Simulation summary

- AlCuAgTi (P4mm): DFT (PBEsol) orientationally averaged ρλ figure of merit 9.574 10⁻¹⁶ Ω m², ρ0λ within the basal plane 9.005 10⁻¹⁶ Ω m², ρλ along the c-axis 10.96 10⁻¹⁶ Ω m², Voigt-Reuss-Hill Poisson ratio ν_VRH 0.322, polycrystalline longitudinal sound velocity 5.369 km s⁻¹, isotropic aggregate VS 2.753 km s⁻¹
- TaAlC2 (R-3m): DFT (PBEsol) orientationally averaged ρλ figure of merit 16.05 10⁻¹⁶ Ω m², ρ0λ within the basal plane 15.28 10⁻¹⁶ Ω m², ρλ along the c-axis 17.83 10⁻¹⁶ Ω m², Voigt-Reuss-Hill Poisson ratio ν_VRH 0.260, polycrystalline longitudinal sound velocity 7.024 km s⁻¹, isotropic aggregate VS 4.002 km s⁻¹
- rubidium superoxide (I4/mmm): DFT (PBEsol) orientationally averaged ρλ figure of merit 13.44 10⁻¹⁶ Ω m², ρ0λ within the basal plane 22.60 10⁻¹⁶ Ω m², ρλ along the c-axis 7.424 10⁻¹⁶ Ω m², Voigt-Reuss-Hill Poisson ratio ν_VRH 0.363
- NbMoN (P3m1): DFT (r2SCAN) orientationally averaged ρλ figure of merit 6.751 10⁻¹⁶ Ω m², ρ0λ within the basal plane 7.232 10⁻¹⁶ Ω m², ρλ along the c-axis 5.958 10⁻¹⁶ Ω m², Voigt-Reuss-Hill Poisson ratio ν_VRH 0.354, polycrystalline longitudinal sound velocity 6.557 km s⁻¹, isotropic aggregate VS 3.113 km s⁻¹
- hexagonal NiSe (P63/mmc): DFT (r2SCAN) orientationally averaged ρλ figure of merit 9.402 10⁻¹⁶ Ω m², ρ0λ within the basal plane 12.42 10⁻¹⁶ Ω m², ρλ along the c-axis 6.329 10⁻¹⁶ Ω m², Voigt-Reuss-Hill Poisson ratio ν_VRH 0.404, polycrystalline longitudinal sound velocity 4.610 km s⁻¹, isotropic aggregate VS 1.853 km s⁻¹
- TaSiGe2 (R-3m): DFT (PBEsol) orientationally averaged ρλ figure of merit 12.34 10⁻¹⁶ Ω m², ρ0λ within the basal plane 12.53 10⁻¹⁶ Ω m², ρλ along the c-axis 11.98 10⁻¹⁶ Ω m², Voigt-Reuss-Hill Poisson ratio ν_VRH 0.303, polycrystalline longitudinal sound velocity 4.595 km s⁻¹, isotropic aggregate VS 2.442 km s⁻¹
- hcp yttrium (P6_3/mmc): DFT (PBEsol) orientationally averaged ρλ figure of merit 9.852 10⁻¹⁶ Ω m², ρ0λ within the basal plane 13.89 10⁻¹⁶ Ω m², ρλ along the c-axis 6.229 10⁻¹⁶ Ω m², Voigt-Reuss-Hill Poisson ratio ν_VRH 0.240, polycrystalline longitudinal sound velocity 4.072 km s⁻¹, isotropic aggregate VS 2.381 km s⁻¹; vs experiment: Poisson's ratio = 0.243 (298 K), longitudinal speed of sound = 4280 m/s, or 4.28 km/s (α), transverse speed of sound = 2.52 km/s
- Nb2Ti (P-3m1): DFT (PBEsol) orientationally averaged ρλ figure of merit 7.121 10⁻¹⁶ Ω m², ρ0λ within the basal plane 7.896 10⁻¹⁶ Ω m², ρλ along the c-axis 5.953 10⁻¹⁶ Ω m², Voigt-Reuss-Hill Poisson ratio ν_VRH 0.386, polycrystalline longitudinal sound velocity 5.296 km s⁻¹, isotropic aggregate VS 2.286 km s⁻¹
- PtRhIr2 (I4/mmm): DFT (r2SCAN) orientationally averaged ρλ figure of merit 4.077 10⁻¹⁶ Ω m², ρ0λ within the basal plane 3.993 10⁻¹⁶ Ω m², ρλ along the c-axis 4.256 10⁻¹⁶ Ω m², Voigt-Reuss-Hill Poisson ratio ν_VRH 0.278, polycrystalline longitudinal sound velocity 5.300 km s⁻¹, isotropic aggregate VS 2.940 km s⁻¹